Simulation summary

| Crystal | Space group | System | Method | Remark | Result | experimental value |
|---|---|---|---|---|---|---|
| Cu3Pd2 | P4/mmm | +2.25% shear strain between [110] and [001] | DFT-LDA | - | avg. NN distance rNN 2.481 angstrom; minimum first-shell distance around Pd 2.512 angstrom; maximum first-shell Pd–neighbour separation r_max 2.939 angstrom | - |
| In2SbF | - | 2D slab | vdW-DF-C09 | doubtful | hole effective mass (harmonic mean over directions) 0.087 m_e | - |
| RuSnSr2O6 | I4/m | - | GGA-PBE | - | theoretical density 6.177 g/cm3; avg. NN distance rNN 2.132 angstrom; a-axis lattice constant 5.676 angstrom; c-axis lattice parameter 8.195 angstrom; mean bond length between the Sn site and its 6 nearest neighbours 2.088 angstrom | - |
| WC-type NbN | P-6m2 | - | PBE+D3(BJ)-ATM | - | D(E) averaged from about 0.2 eV below to about 0.2 eV above EF 0.114 states/eV per atom; arithmetic mean of the Voigt and Reuss shear moduli 221.3 GPa; E_VRH 542.4 GPa; C11 584.8 GPa; C12 220.5 GPa; C13 141.5 GPa | NbN (hexagonal epsilon-NbN, P63/mmc): shear modulus = 200.5 GPa (ceramic, 300 K, ultrasonic interferometry); NbN (hexagonal): Young's modulus = 480 GPa |
| TaTe4 | P4/mcc | - | r2SCAN meta-GGA | - | V/N 30 A^3/atom | TaTe4 (P4cc): volume = 28.89 Å³/atom (diffraction) |
| spinel Co2NiS4 | - | +1.5% biaxial strain in the (001) plane | GGA-PBEsol | - | computed band-gap energy 0.0 eV | unstrained Co2NiS4 (spinel, Fd-3m): band gap = 0 eV (metallic, no gap) |
| InCd2N | Cmcm | - | GGA-PBE | - | V/N 21 A^3/atom | - |
| trirutile-type TiLi2F6 | - | - | r2SCAN meta-GGA | - | computed minimum direct band gap 5.106 eV | - |